Calculated properties

Q: What does DFT-HSE06 give for a (001) slab of CsAuTeSe$_2$ in C2/c, monoclinic (thickness t = 10.9 Å)?
A: The specific surface energy is 0.07 J/m^2.

Task: estimate the r2SCAN+rVV10 result for rutile GeO$_2$.
Answer: calculated largest energy gap near the Fermi level 2.574 eV and calculated energy gap between occupied and unoccupied states 2.574 eV
As measured, it has a band gap of 4.68 eV (rutile).

Task: estimate the r2SCAN+rVV10 result for Se substituting for Ge in orthorhombic CuGeO3 in Pmma (12.5% Se) (remark: not the ground state).
Answer: cell length a 8.221 angstrom, unit-cell edge length b 3.000 angstrom, unit cell dimension c 4.768 angstrom, average of the 4 shortest interatomic distances from the doping site 1.887 angstrom and atomic volume change ΔΩ/Ω$_0$ 0.960 %

Q: What does DFT-PBEsol give for Ru$_{16}$SiGe in C2/m, monoclinic (remark: doubtful: it relaxed to a cell whose proportions differ from the given one's by over 8%)?
A: The formation energy from the elements is 0.02 eV atom⁻¹.

Task: estimate the DFT-HSE06 result for a neutral O vacancy (site 1 of 3) in YCrO4F in C2/m (28-atom cell, from the pure elements).
Answer: E$_f$ 2.39 eV

Task: estimate the DFT-PBEsol result for the (001) surface of LaCuIn2 in Cmcm (10.9 Å film).
Answer: specific surface energy 1.12 J/m^2

Q: What does DFT-PBEsol give for Mo substituting for Nb in Mg3Nb6O11 in P-3m1 (1 in 12) (remark: doubtful)?
A: The energy of substitution is 1.34 eV.

Q: What does DFT (LDA) give for a (101) slab of CaCu$_8$As$_4$ in I4/m, tetragonal (thickness t = 7.1 Å)?
A: The work function φ is 4.84 eV.

Q: What does DFT-PBEsol give for BaMgF$_4$ in Cmc2$_1$, orthorhombic?
A: The formation energy from the elements is -3.72 eV atom⁻¹.

Q: What does DFT-PBEsol give for a (10$\bar{1}$1)-oriented film of Pt$_2$PdIn$_4$ (~7 Å thick, indexed on the ordered crystal's axes, outermost In replaced by Al) (remark: doubtful)?
A: The D(E) averaged from about 0.2 eV below to about 0.2 eV above E$_F$ is 0.365 states/eV per atom.

Q: What does DFT-r2SCAN give for Ag substituting for Mo in TaNbMoCr in F-43m (1 in 8) (remark: doubtful)?
A: The energy of substitution is 1.49 eV.

Q: What does MS-B86bl give for substitutional Br on the Se site in Y$_2$TeSe in R3m, rhombohedral (1 in every 7 substituted) (remark: doubtful: it includes the strain energy of another functional's geometry)?
A: The energy of substitution is 2.29 eV.

Q: What does DFT-PBEsol give for La$_2$Ir$_2$AlGa$_2$ in Cm, monoclinic?
A: The formation energy from the elements is -0.73 eV atom⁻¹.

Task: estimate the DFT-r2SCAN result for Au$_2$InGa$_2$ in P6$_3$/mmc, hexagonal.
Answer: cell length a 4.219 angstrom and unit cell dimension c 13.08 angstrom
Measurements on it find a = 4.205, c = 12.967 Å (powder X-ray diffraction).

Q: What does DFT (LDA) give for epsilon-InSe?
A: The calculated energy gap between occupied and unoccupied states is 0.159 eV.

Q: What does r2SCAN+rVV10 give for Al$_2$S$_3$ in Cmc2$_1$, orthorhombic?
A: The harmonic mean of the directional hole effective masses is 1.023 m_e.

Q: What does MACE-MPA-0 (machine-learned potential) give for In$_6$Ga$_2$As$_4$SbP$_3$ in Fmm2, orthorhombic?
A: The bulk modulus is 58 GPa.

Q: What does r2SCAN+D3(BJ)-ATM+SOC give for an ultrathin sheet of Mo$_3$S$_2$Se$_3$Te in Cm, monoclinic (1L) (remark: doubtful)?
A: The ionization potential is 5.12 eV.

Task: estimate the DFT-HSE06 result for neutral interstitial S in CaGaAlS$_4$ in Cmcm, orthorhombic (supercell size: 56 atoms).
Answer: calculated largest energy gap near the Fermi level 2.881 eV and calculated energy gap between occupied and unoccupied states 2.881 eV

Task: estimate the BLYP+D3 result for a (100) slab of Ag$_3$AsS$_4$ in Pmn2$_1$, orthorhombic (thickness t = 3.9 Å).
Answer: ionization potential 4.89 eV

Q: What does r2SCAN+D3(BJ) give for a neutral Sn vacancy (next to 3 S and 3 Se) in TaSn$_2$S$_4$Se$_2$ in P1, triclinic (relative to the pure elements, supercell of 36 atoms)?
A: The E$_f$ is 2.54 eV.

Task: estimate the DFT-PBEsol result for a (010) slab of La$_2$IrPd in Amm2, orthorhombic (thickness t = 7.9 Å).
Answer: D(E) averaged from about 0.2 eV below to about 0.2 eV above E$_F$ 0.775 states/eV per atom

Q: What does DFT-HSE06 give for GaScInN$_3$ in Cc, monoclinic?
A: The calculated density is 5.488 g/cm^3, the mean NN distance is 2.014 angstrom, the cell length a is 5.865 angstrom, the unit-cell edge length b is 10.16 angstrom, the unit cell dimension c is 5.884 angstrom and the cell angle beta (conventional cell) is 110.4 °.

Task: estimate the HSE06+D3(BJ) result for substitutional Sb on the S site (site 2 of 5) in Sn$_2$Pt$_2$S$_5$Se$_3$ in Pm, monoclinic (1 in every 10 substituted).
Answer: calculated energy gap between occupied and unoccupied states 0.000 eV